Calculated properties

Compound, Space group, Case, Theory, Calculated E_gap [eV], measured
GeBiSb3Te7, P3m1, (0001) plane strained biaxially by -3.6%, LDA (VWN), 0.00, -
InAl, R-3m, pressure: 8 GPa, SCAN, 0.00, -
Mo2STe3, Imm2, (010) plane strained biaxially by -1%, HSE06, 1.09, -
SnSi4Ge5, Imm2, -, HSE06@PBE, 0.77, -
InGaPSb, P3m1, at 1.5 GPa, rev-vdW-DF2, 0.00, -
Hf3Nb3C4, P3m1, -, LDA, 0.00, -
CdZnO2, P3m1, cell parameters taken from MgZnO2, B3LYP+D4, 1.93, -
Li2NbAsO6, R3, -, mBJ, 4.02, -
AlN, -, "-2.4% (0001) biaxial strain, out-of-plane dimension fixed", HSE06, 6.36, "unstrained AlN (wurtzite, P63mc): band gap 6.2 eV (300 K, direct)"
Sn2S3Se, Pm, cell parameters taken from W2S3Se, LDA, 0.00, -
GeBi4Te7, P-3m1, -, MS2, 0.42, "band gap 0.21 eV (powder, temperature dependence of resistivity in the intrinsic region)"
AlBAs2, P-6m2, -, PBE+D3(BJ), 0.00, -